Simulation summary

Formula & Symmetry & System & Functional & Remark & Result & measured \\
\hline
Cu$_{2}$SiTe$_{3}$ & #36 & - & SevenNet-0 (machine-learned potential) & - & energy of formation -0.11 eV/atom & - \\
ScAlSi & #189 & - & DFT-HSE06 & doubtful: it includes the strain energy of another functional's geometry & energy of formation -0.58 eV/atom & - \\
TiSb$_{2}$ & #129 & - & DFT-r2SCAN & - & volume 22.5 Å³/atom & TiSb2 (I4/mcm): volume 21.51 Å³/atom (293 K, diffraction) \\
anti-ThCr2Si2-type La$_{2}$BiO$_{2}$ & - & under biaxial strain of +1.6% in the (001) plane & WC & - & density of states within about 0.2 eV of the Fermi level 0.170 states/eV per atom & - \\